compound & symmetry & case & theory & remark & result & lab value \\
\hline
Ta2Nb4FeIr & Pm & - & N12 & doubtful: it includes the strain energy of another functional's geometry & formation energy -0.24 eV per atom & - \\
Ti2Al3Co3 & No. 166 & - & r2SCAN & - & elastic stiffness c44 85.06 GPa; Poisson's ratio (Voigt–Reuss–Hill average) 0.246; polycrystalline longitudinal sound velocity 7.178 km s⁻¹; speed of sound (shear waves, polycrystal) 4.163 km s⁻¹; Debye characteristic temperature from elastic data 583.0 K & - \\
SrZn4Ge3 & No. 123 & - & PBEsol+D3(BJ) & - & V/N 18.1 Å³ per atom & - \\
Ti8Fe6IrPt & No. 139 & -3% biaxial strain in the (110) plane & PBEsol & - & near-Fermi-level density of states (DOS, window half-width ≈ 0.4 eV) 0.821 states/eV per atom; strain-induced change in total energy 27.17 meV/atom; average in-plane stress (tensile positive) -10.10 GPa & - \\
D019 Fe3Ga & No. 194 & spins parallel & PBEsol+SOC & - & near-Fermi-level density of states (DOS, window half-width ≈ 0.2 eV) 0.776 states/eV per atom; largest local spin magnetic moment μ_spin 2.131 μB; largest orbital moment magnitude on any atom 0.051 μB & Fe3Ga (Fm-3m): ordered moment = 2.5 μB (for Fe) \\
ordered WVS2.5Te1.5 & No. 6 & -2.25% biaxial strain in the (100) plane & r2SCAN+D3(BJ) & - & maximum first-shell V–neighbour separation r_max 2.396 Å; relative change in the (100) interplanar spacing 0.647 % & - \\
V2RhCo & No. 123 & - & PET-OMat-S (machine-learned potential) & without LO-TO splitting & ω_max(Γ) 285 cm^-1 & - \\
In2Al2NAs3 & No. 38 & +2.25% shear strain between [100] and [001] & PBEsol & - & strain-induced change in total energy 1.233 meV/atom; τ 0.824 GPa & - \\
Ca3La6BC2Ga3 & C2/m & on the lattice of Ca3La6BC2Sn3 & PBEsol & - & near-Fermi-level density of states (DOS, window half-width ≈ 0.4 eV) 0.981 states/eV per atom & - \\
MoNiB2 & No. 62 & - & r2SCAN & - & near-Fermi-level density of states (DOS, window half-width ≈ 0.4 eV) 0.268 states/eV per atom & - \\
ordered Si0.125Ge0.875 & No. 115 & at 3 GPa & HSE06 & - & computed band gap 0.87 eV & - \\
CS2 & No. 64 & at 3 GPa & PBEsol+D3 & doubtful & effective mass of electrons 1.02 m_e & - \\
Sc3InAl2N6 & No. 38 & +2.4% uniaxial strain along [010] & r2SCAN & - & strain-induced change in total energy 4.832 meV/atom; uniaxial stress σ (positive in tension) 5.994 GPa & - \\
AgGaSO & No. 1 & P1 order with 55% unlike pairs & GW (G0W0@r2SCAN) & doubtful: a label or description may not fit the structure that was computed & lowest photon energy hν with α ≥ 10 μm⁻¹ 3.669 eV; optical reflectivity at a wavelength of 589 nm 17.20 %; index of refraction at 589 nm 2.417; k at 589 nm 0.002; index of refraction at 193 nm 2.378; k at 193 nm 1.134 & - \\
Fe6GaMg & No. 123 & - & SevenNet-0 (machine-learned potential) & - & formation energy -0.02 eV per atom & - \\
In2Al5Sb6As & No. 160 & - & HSE06 & - & V/N 30.0 Å³ per atom & - \\
TiNb2AlC2 & No. 194 & - & r2SCAN & - & bulk modulus B 201 GPa & - \\
Ba2UP2O10 & C2/m & +2.25% biaxial strain in the (100) plane & PET-MAD-S 1.6 (machine-learned potential) & - & V/N 16.1 Å³ per atom & unstrained Ba2UP2O10 (C2/m): volume = 15.35 Å³/atom (293 K, diffraction) \\
Ga4Al4TeSe7 & P3m1 & +0.75% biaxial strain in the (0001) plane & rev-vdW-DF2 & - & effective mass of electrons 0.13 m_e & - \\
Hf2TiSi2 & No. 12 & - & PBEsol & - & Debye characteristic temperature from elastic data 384.4 K & - \\
YAlO2S & No. 99 & - & LAK & - & effective mass of electrons 0.53 m_e & - \\
Cd2SnMg2Se5 & No. 107 & - & MACE-MPA-0 (machine-learned potential) & - & formation energy -0.75 eV per atom & - \\
NbCu2 & Fd-3m & - & PET-OMat-S (machine-learned potential) & - & formation energy 0.10 eV per atom & - \\
wurtzite AlSb & - & - & r2SCAN & - & bulk modulus B 56 GPa & AlSb (F-43m): bulk modulus = 58.2 GPa \\